Simulation summary

hybrid DFT (HSE06) run on Rh5Sb3 (Cmmm) finished: N(E) within ~0.2 eV of E_F = 0.651 states/eV per atom
HSE12 run on Y2In2Se (R-3m) finished: N(E) within ~0.2 eV of E_F = 0.186 states/eV per atom
DFT (LDA) run on NbV2C (Cmcm) finished: N(E) within ~0.2 eV of E_F = 0.527 states/eV per atom
WC run on infinite-layer LaNiO2, biaxial ε_∥ = -2%, (100) plane finished: N(E) within ~0.2 eV of E_F = 0.320 states/eV per atom, average Fermi velocity = 4.872 10⁵ m/s, maximum site-projected spin moment = 0.000 μB
DFT (LDA) run on ZrCu2Si2 (I4/mmm) finished: N(E) within ~0.2 eV of E_F = 0.261 states/eV per atom
r2SCAN+SOC run on TaZrC (P31m) finished: N(E) within ~0.2 eV of E_F = 0.639 states/eV per atom
DFT (r2SCAN) run on D019 Fe3Ga (P6_3/mmc), biaxial ε_∥ = +0.8%, (10-10) plane finished: N(E) within ~0.2 eV of E_F = 0.496 states/eV per atom, near-E_F spin polarization = -29.09 %, maximum site-projected spin moment = 2.675 μB, E_strain = -4.804 meV atom⁻¹, half-trace of the in-plane stress tensor (compression negative) = -3.533 GPa [measured: unstrained Fe3Ga (Fm-3m): ordered moment 2.5 μB (for Fe)]
DFT (r2SCAN) run on Ti2WIn (P4/mmm) finished: N(E) within ~0.2 eV of E_F = 0.591 states/eV per atom, average Fermi velocity = 3.603 10⁵ m/s, polarization-averaged intraband plasma energy = 3.747 eV, in-plane Drude plasma frequency = 3.873 eV, Drude plasma energy ħω_p along the c axis = 3.481 eV, ⟨ρλ⟩ (orientational average) = 14.91 10⁻¹⁶ Ω m²
DFT (PBEsol) run on Ta8Al (I4/mmm) finished: N(E) within ~0.2 eV of E_F = 1.050 states/eV per atom
hybrid DFT (HSE06) run on LaIrSb2 (P4/nmm) finished: N(E) within ~0.2 eV of E_F = 0.363 states/eV per atom
SCAN run on VRh3 (Pm-3m), +2.4% uniaxial strain along [001], other dimensions held finished: N(E) within ~0.2 eV of E_F = 0.542 states/eV per atom, average Fermi velocity = 5.064 10⁵ m/s, E_strain = 9.595 meV atom⁻¹, axial stress under uniaxial loading (tensile positive) = 10.33 GPa
OFR2 run on Rh2PdGa (I4/mmm) finished: N(E) within ~0.2 eV of E_F = 1.285 states/eV per atom, average Fermi velocity = 2.271 10⁵ m/s
hybrid DFT (HSE06) run on SrPdCu4 (P-6m2) finished: N(E) within ~0.2 eV of E_F = 0.270 states/eV per atom
DFT (PBEsol) run on L12 PtNi3 (Pm-3m) finished: N(E) within ~0.2 eV of E_F = 1.631 states/eV per atom, average Fermi velocity = 2.540 10⁵ m/s, near-E_F spin polarization = -61.28 %, maximum site-projected spin moment = 0.680 μB
DFT (PBEsol) run on ZrTiC2 (Pmmn) finished: N(E) within ~0.2 eV of E_F = 0.152 states/eV per atom, shear modulus (VRH average) = 168.8 GPa, VRH-averaged elastic modulus E = 412.4 GPa, Hill-averaged Poisson ratio = 0.221, speed of sound (longitudinal, polycrystalline) = 8.896 km/s, isotropic aggregate V_S = 5.321 km/s
hybrid DFT (HSE06) run on YHf2N3 (P-3m1), -2% uniaxial strain along [0001] finished: N(E) within ~0.2 eV of E_F = 0.210 states/eV per atom, E_strain = 6.531 meV atom⁻¹, axial stress under uniaxial loading (tensile positive) = -8.242 GPa